DFT results

Compound	Symmetry	Case	experimental value	Functional	Remark	V/N [Å^3/atom]
TiGe$_2$O$_6$	C2	(010)-plane biaxial strain: -1%	-	SevenNet-l3i5 (machine-learned potential)	-	16
Nb$_2$Mo$_2$S$_5$Se$_3$	P3m1	-	-	PBE+D3(BJ)	-	19
Heusler Co$_2$FeIn	-	-	volume = 11.67 Å³/atom (diffraction)	SevenNet-0 (machine-learned potential)	-	13
Li-Au-Cu-Tl compound LiAuCuTl	F$\bar{4}$3m	-	-	GGA-PBEsol	-	16
2H-WSSe	-	-	-	LDA	-	18
Pd-Cd compound PdCd$_3$	Pm$\bar{3}$m	-	-	GGA-PBE	-	19
hafnium tantalum silicide (HfTaSi$_2$)	Pmmm	-	-	LDA	-	16
YSc6InN8	Pmm2	+0.75% biaxial strain in the (001) plane	-	MACE-MPA-0 (machine-learned potential)	-	12
CuSbS2	R3m	at 8 GPa	CuSbS2 (Pnma) at ambient pressure: volume = 20.69 Å³/atom (diffraction)	r²SCAN	-	19
PbSrTi2O6	P4mm	-1.5% uniaxial strain along [110]	-	GGA-PBEsol	-	12
zirconium nickel arsenide (ZrNi$_4$As$_2$)	P4$_2$/mnm	-	-	GGA-PBEsol	-	13
strontium tin antimonide (SrSn$_2$Sb$_2$)	P$\bar{3}$m1	-	-	optB88-vdW	-	36
zinc oxide (ZnO)	P4/mmm	-	ZnO (P63mc): volume = 11.80 Å³/atom (diffraction)	rev-vdW-DF2	doubtful	14
ilmenite-type MnGeO$_3$	R$\bar{3}$	-	MnGeO3 (Pbca): volume = 12.07 Å³/atom (diffraction)	r²SCAN	-	10
InB$_3$Sb$_4$	R3m	-	-	PET-OMAD-S (machine-learned potential)	-	21
IrCo$_3$GeSi$_3$	R3	under uniaxial strain of +3% in the [11$\bar{2}$0] direction	-	GGA-PBEsol	-	12
orthorhombic W$_2$C	-	under uniaxial strain of -0.8% in the [001] direction	-	GGA-PBEsol	-	12
hafnium zirconium titanium oxide (Hf$_2$ZrTiO$_8$)	P$\bar{4}$2m	-	-	SevenNet-l3i5 (machine-learned potential)	-	11
K$_2$AgSbBr$_6$	Fm$\bar{3}$m	-	-	GGA-PBEsol	-	33
Pb$_2$MgSSe$_2$	Immm	(010)-plane biaxial strain: +2%	-	MACE-MPA-0 (machine-learned potential)	-	27
HgSO$_4$	F$\bar{4}$3m	-	HgSO4 (Pmn21): volume = 12.59 Å³/atom (diffraction)	PBEsol+U	-	25
BiMn2SbO6	R3	spins ferromagnetic	-	GGA-PBEsol	-	12
double perovskite Cs2AgInBr6	Fm-3m	at 4.5 GPa	-	GGA-PBE	-	31
ordered Zr$_{0.5}$Ti$_{0.5}$O$_2$	I$\bar{4}$m2	-	-	rigid-ion Morse (force field)	-	13